DFT results

HISS+SOC run on tetragonal cesium magnesium antimonide CsMg₄Sb₃ [P4/mmm], at a pressure of 2 GPa (remark: without LO-TO splitting) finished: highest optical phonon frequency at Γ = 294 cm-1
PBEsol run on tetragonal gallium monophosphide [P4₂/mnm] (remark: without LO-TO splitting) finished: highest optical phonon frequency at Γ = 395 cm-1; vs measured: GaP (zinc blende, F-43m): highest zone-centre phonon 367.3 cm⁻¹ (300 K, Raman scattering)
PBEsol run on RhCuAl2 [P4/mmm] (remark: without LO-TO splitting) finished: highest optical phonon frequency at Γ = 335 cm-1
rVV10 run on cubic xenon [Pm-3n] (remark: without LO-TO splitting) finished: highest optical phonon frequency at Γ = 80 cm-1
HSE06+D3(BJ) run on monoclinic ordered GeS₀.₅Se₁.₅ [Cm], -2.4% equibiaxial strain in (001) (remark: without LO-TO splitting) finished: highest optical phonon frequency at Γ = 432 cm-1
PET-OMat-S (machine-learned potential) run on Pd4Ga [Cmmm] (remark: without LO-TO splitting) finished: highest optical phonon frequency at Γ = 227 cm-1
PBEsol run on orthorhombic intermetallic ReRh₂ [Cmcm], at a pressure of 2.5 GPa (remark: without LO-TO splitting) finished: highest optical phonon frequency at Γ = 268 cm-1
HSE06 run on tetragonal intermetallic V₃W₂ [I4/mmm] (remark: without LO-TO splitting) finished: highest optical phonon frequency at Γ = 307 cm-1
SevenNet-l3i5 (machine-learned potential) run on hexagonal gallium germanide GaGe₅ [P-6m2] (remark: without LO-TO splitting) finished: highest optical phonon frequency at Γ = 97 cm-1
PBEsol run on GaAlN2 [Cm], +2.25% uniaxial strain along [100] (remark: without LO-TO splitting) finished: highest optical phonon frequency at Γ = 690 cm-1
MACE-MPA-0 (machine-learned potential) run on orthorhombic intermetallic LaIrPt [Imma] (remark: without LO-TO splitting) finished: highest optical phonon frequency at Γ = 176 cm-1
SevenNet-0 (machine-learned potential) run on rhombohedral intermetallic Ru₅Al₂ [R-3m], constrained to the Fe₅Al₂ lattice (remark: without LO-TO splitting) finished: highest optical phonon frequency at Γ = 455 cm-1